Calculated properties

HSE predicts that RbCuWO4 (space group I-4) (-3% biaxial strain in the (001) plane) has a V/N of 19.4 Å³ per atom.
Measurements on unstrained Si (Ia-3) find a band gap of 0.03 eV (far-infrared transmission). r²SCAN gives Si-III (under uniaxial strain of -3% in the [110] direction) a calculated bandgap of 0.00 eV.
As measured, C8H8N4O2 (P21/c) has a volume of 8.95 Å³/atom (100 K, diffraction). r²SCAN+D3(BJ) gives monoclinic C8H8N4O2 (space group P2_1/c, no. 14) a V/N of 8.7 Å³ per atom.
HSE predicts that triclinic Li2BaGeSSe3 (space group P1, no. 1) has a formation enthalpy of -1.32 eV atom⁻¹.
r²SCAN predicts that orthorhombic Hf2PbBaO6 (space group Pmm2, no. 25) ([001]–[010] shear strain: +4.5%) has a conduction-band effective mass of 0.93 mₑ.
MACE-MPA-0 (machine-learned potential) gives tetragonal BaSe2Te (space group P-42_1m, no. 113) (remark: without LO-TO splitting) an ω_max(Γ) of 194 1/cm.
Experimentally, CrCl2 (distorted rutile, Pnnm) has an ordered moment of 3.86 μB (for Cr). r²SCAN+D3(BJ) predicts that CrCl2 (space group Cmc21) (remark: not the ground state; doubtful: two programs disagree under rVV10) has a highest spin magnetic moment among all atomic sites of 3.593 μ_B.
N12-SX predicts that triclinic C5H6N2O4 (space group P-1, no. 2) (under 6 GPa pressure) has a calculated minimum direct band gap of 4.369 eV.
r²SCAN+rVV10 predicts that orthorhombic NiPt2Ti2ZrGe3 (space group Imm2, no. 44) (remark: doubtful: it includes the strain energy of another functional's geometry) has a total energy with respect to the Cm-ordered phase of -6.324 meV per atom.
PET-OMat-S (machine-learned potential) gives rhombohedral In4SbAs3Ge4S4 (space group R3m, no. 160) (remark: without LO-TO splitting) an ω_max(Γ) of 246 1/cm.
WC predicts that trigonal CuBaSO6 (space group P312, no. 149) (remark: doubtful: the smearing may have much effect on the result) has a magnetic moment of 0.00 μB per atom.
rVV10 gives alpha-KrF2 a conduction-band effective mass of 0.97 mₑ.
GGA-PBEsol predicts that rhombohedral ordered MgS0.2Se0.2Te0.6 (space group R3m, no. 160) (under uniaxial strain of +2.4% in the [1-100] direction) has a harmonic mean of the directional hole effective masses of 0.487 mₑ, an E(ε) − E(0) of 2.007 meV per atom and a uniaxial tensile stress (negative in compression) of 0.935 GPa.
r²SCAN+D3(BJ) predicts that monoclinic AuBr3 (space group P2_1/c, no. 14) has a harmonic mean of the directional hole effective masses of 2.258 mₑ.
r²SCAN gives orthorhombic MoZrSi (space group Pnma, no. 62) (+0.75% equibiaxial strain in (001)) a V/N of 17.0 Å³ per atom.
B3LYP gives In7PAs4Sb2 (space group R3m) a calculated bandgap of 0.00 eV.
HSE06+D3(BJ) gives NbPtS2Se2 (space group Pm) (at 2 GPa) a density of states within about 0.2 eV of the Fermi energy of 0.312 states/eV per atom.
r²SCAN predicts that orthorhombic ordered Fe2Si1.5Ge1.5 (space group C222, no. 21) has a unit-cell edge length a of 7.603 Å, a b-axis lattice constant of 7.640 Å, a lattice constant c of 8.633 Å, a mass density of 6.961 g/cc, an average distance from each atom to its closest neighbor of 2.255 Å and a minimum first-shell coordination distance d_min of Fe of 2.231 Å.
r²SCAN+D3(BJ)-ATM predicts that hexagonal Pt7Ge3Si (space group P-6m2, no. 187) has a V/N of 15.9 Å³ per atom.
DFT-LDA gives Ca3Cr2O7 (space group I4/mmm) (remark: not the ground state) a magnetic moment of 0.28 μB per atom.
GGA-PBEsol predicts that orthorhombic ordered In0.25Ga0.75As0.25P0.75 (space group Amm2, no. 38) has a V/N of 22.0 Å³ per atom.
DFT-LDA gives Ga3TeSe2 (space group C2/m) (remark: doubtful: it includes the strain energy of another functional's geometry) a formation enthalpy of -0.45 eV atom⁻¹.
PET-OMat-S (machine-learned potential) predicts that hexagonal BiAlBa6Sb (space group P-6, no. 174) has a formation enthalpy of -0.57 eV atom⁻¹.
r²SCAN gives rhombohedral AuSbO2 (space group R-3m, no. 166) (-1% equibiaxial strain in (0001)) a unit-cell edge length a of 3.576 Å, a mass density of 8.542 g/cc, a minimum first-shell coordination distance d_min of Sb of 2.317 Å, a distance from antimony to the furthest atom in its first coordination sphere of 2.317 Å and an εzz (z normal to the (0001) plane) of 0.992 %.
In the lab, Rb2O (Fm-3m) at ambient pressure shows a volume of 25.52 Å³/atom (diffraction). GGA-PBEsol gives antifluorite Rb2O (space group Fm-3m, no. 225) (under 2 GPa pressure) a V/N of 23.4 Å³ per atom.
r²SCAN+D3(BJ) predicts that Zr2TaTe6 (space group C2/m) has a V/N of 29.4 Å³ per atom.
In experiments on Nb6.5Ni6.5 (alloy, R-3m), the formation enthalpy is -293.8 kJ/mol, or -0.2342 eV/atom (calorimetry). TM predicts that NbNi (space group Pmma) has a formation enthalpy of -0.13 eV atom⁻¹.
r²SCAN predicts that orthorhombic ordered BaHf0.75Ti0.25O3 (space group Amm2, no. 38) (remark: doubtful) has a harmonic mean of the directional hole effective masses of 1.306 mₑ.
PET-OMat-S (machine-learned potential) predicts that monoclinic CdAl2Mg2S6 (space group C2/m, no. 12) has a V/N of 18.9 Å³ per atom.
HSE gives SnPbGe4Si10 (space group Amm2) a calculated minimum direct band gap of 1.012 eV.
HSE predicts that orthorhombic RuLaSi2 (space group Cmcm, no. 63) has a B0 of 121 GPa.
MGGAC predicts that Pt4CuAl5 (space group P4/mmm) has a density of states within about 0.2 eV of the Fermi energy of 0.256 states/eV per atom.